Measurements on unstrained Li2O (Fm-3m) find a band gap of 8.0 eV. Calculations on Li₂O (space group Fm3̄m, #225) (applied [001]–[110] shear of +2.25%) with HSE06 yield a calculated band gap of 6.6 eV.
With PBEsol, we obtain for VCo5 (space group Cmmm) (remark: doubtful) a N(E) within ~0.2 eV of E_F of 1.209 states/eV per atom, a spin polarization near the Fermi level of -36.14 %, a G_Hill of 125.7 GPa, a Hill-averaged Young's modulus of 320.1 GPa, a maximum spin magnetic moment on a single atom of 1.211 Bohr magnetons and a Poisson's ratio (Hill) of 0.273.